Calculated properties

SevenNet-l3i5 (machine-learned potential) predicts that orthorhombic SrZrO3 (Amm2, No. 38) has a frequency of the lowest Γ-point optical mode (negative values denote imaginary frequencies) of -27.66 cm-1. In the lab, unstrained BaCoSO (orthorhombic, BaZnSO type, Cmcm) shows an ordered moment of 2.75 μB (for Co, neutron powder diffraction). PBEsol+U predicts that orthorhombic BaCoSO (Cmcm, No. 63) (+2% biaxial strain in the (100) plane) has a max. atomic spin moment ms of 2.618 μB. Experiment gives unstrained ZnS (cubic, F-43m) a static permittivity of 8 (298 K). DFT (PBEsol) predicts that zinc-blende ZnS (+1.5% uniaxial strain along [111]) has a total (electronic + ionic) dielectric constant of 9. HSE03 gives rhombohedral TiAl3O6 (R3, No. 146) a calculated band gap of 0.0 eV. DFT (PBE) gives AuPdSn2 (P-3m1) a calculated band gap of 0.0 eV. LAK gives tetragonal MoWO6 (P4mm, No. 99) (remark: doubtful) a hole effective mass mh* harmonically averaged over directions of 1.610 m₀. rigid-ion Morse (force field) gives GeSiO4 (C2) (at 12 GPa) a cell volume per atom of 12 Å³/atom. In experiments on unstrained MgSiN2 (Pna21), the band gap is 5.6 eV (X-ray emission and absorption). HSEsol predicts that rhombohedral MgSiN2 (R3m, No. 160) (on the lattice of MgGeN2) has a calculated band gap of 2.2 eV. BLYP predicts that tetragonal SnSiGe2 (I-42d, No. 122) (-3% biaxial strain in the (001) plane) (remark: without LO-TO splitting) has a maximum zone-center phonon frequency (no LO-TO splitting) of 352 cm-1. PBEsol0 gives PbCdSe2 (P3m1) a calculated band gap of 1.9 eV. MS2 gives tetragonal KLi2CuO2 (I4mm, No. 107) a calculated minimum direct band gap of 3.579 eV. DFT (PBEsol) gives hexagonal CuGa2SnN4 (P-6m2, No. 187) an electronic density of states near the Fermi level (within about 0.2 eV) of 0.212 states/eV per atom. DFT (PBEsol) gives tetragonal Y2MnIrPb2 (P-4m2, No. 115) a density of 10.19 g/cc, a mean nearest-neighbour (NN) spacing of 2.888 Å, a unit-cell edge length a of 4.404 Å, a unit-cell edge length c of 7.049 Å and an Ir-site bond length averaged over the 12 nearest neighbours of 2.984 Å. DFT (PBE) predicts that a sheet of ZrSnS4 (on the lattice of ZrSnSe4) has an ionization potential (IP) of 6.7 eV. DFT (PBE) gives FeCoNi (Imm2) (+3% biaxial strain in the (001) plane) a longest Fe–X distance (X = first-shell neighbor) of 2.565 Å and a lattice strain perpendicular to the (001) planes of -1.832 %. Experimentally, PbTiO3 (P4mm) has a formation enthalpy of -1195 kJ/mol (298 K). MS2 gives tetragonal PbTiO3 (P4mm, No. 99) (remark: doubtful: it includes the strain energy of another functional's geometry) a ΔHf of -2.5 eV/atom.